Calculated properties

- Mo2SSe3, sheet, +1% uniaxial strain along a shortest lattice vector: GFN1-xTB (tight binding) lowest optical phonon at the zone centre (negative if imaginary) 90.64 cm⁻¹
- cubic perovskite CsPbF3, uniaxial strain ε = -1% along [111]: DFT (LDA) volume 21.0 Å³/atom; vs experiment: unstrained CsPbF3 (Pm-3m): volume = 22.12 Å³/atom (diffraction)